At the r²SCAN level, Li<sub>2</sub>OsNbO<sub>6</sub> (lithium osmium niobium oxide) in Pnn2, orthorhombic shows a volume per atom of 10.8 Å^3/atom.

At the r²SCAN level, Ce3B2N4 in Immm shows a volume per atom of 13.0 Å^3/atom. Experiment gives Ce3B2N4 (Immm) a volume of 13.40 Å³/atom (diffraction).

According to HSE, Be3As2 in I-42d has a calculated minimum direct band gap of 1.12 eV.

At the GGA-PBE level, CaMgFeH<sub>6</sub> (calcium magnesium iron hydride) in P-3m1, trigonal shows a volume per atom of 9.3 Å^3/atom.

According to HSE, Sn<sub>2</sub>Sb<sub>2</sub>Te<sub>5</sub> in P-3m1, trigonal has a calculated minimum direct band gap of 0.44 eV.

According to GGA-PBE, ErIr3B2 in P6/mmm, No. 191 (remark: 4f moments left out) has a total magnetic moment per atom of 0.00 μ_B/atom.

According to r2SCAN+rVV10, CsCuZnSe2 in Cccm has an enthalpy of formation of -0.87 eV/atom.

According to r2SCAN+rVV10, In3AlAs2P2 in Pmc21 (gap: HSE06, wavelength: 589, thickness: 500) has a calculated Kane energy E<sub>P</sub> of the lowest direct interband transition of 4.31 eV.

According to r²SCAN, LiAlSiI4Br4 in P213 has a mass per unit volume of 3.55 g/cm^3, an energy above the lowest-energy combination of other phases of 37 meV per atom and a crystal binding energy relative to isolated atoms of 2.79 eV/atom.

According to r²SCAN, Li<sub>14</sub>Si<sub>3</sub>O<sub>13</sub> in C2/c, monoclinic has an enthalpy of formation of -2.45 eV/atom.

According to a study of an altermagnet's splitting in HSE06 (with r2SCAN+U+rVV10's k-mesh correction), CoTeO<sub>3</sub> (cobalt(II) tellurite) in Pnma, orthorhombic has an average altermagnetic splitting ⟨ΔE⟩ from HSE06 of 0.025 eV.

At the r²SCAN level, Ce<sub>2</sub>YScO<sub>6</sub> (cerium yttrium scandium oxide) in P2<sub>1</sub>/c, monoclinic shows a volume per atom of 14.1 Å^3/atom.

According to r²SCAN, URh2GaGe in P4/nmm, No. 129 has an enthalpy of formation of -0.71 eV/atom.

At the HSE level, TiGeSiO6 in P1 shows a volume per atom of 15.3 Å^3/atom.

According to GGA-PBE, Ca<sub>2</sub>NI in R-3m, rhombohedral has a mass per unit volume of 3.97 g/cm^3, an energy above the lowest-energy combination of other phases of -63 meV per atom and a crystal binding energy relative to isolated atoms of 3.77 eV/atom.

According to r²SCAN, Mg<sub>2</sub>TiO<sub>4</sub> (dimagnesium titanate) in Imma, orthorhombic has a volume per atom of 10.7 Å^3/atom.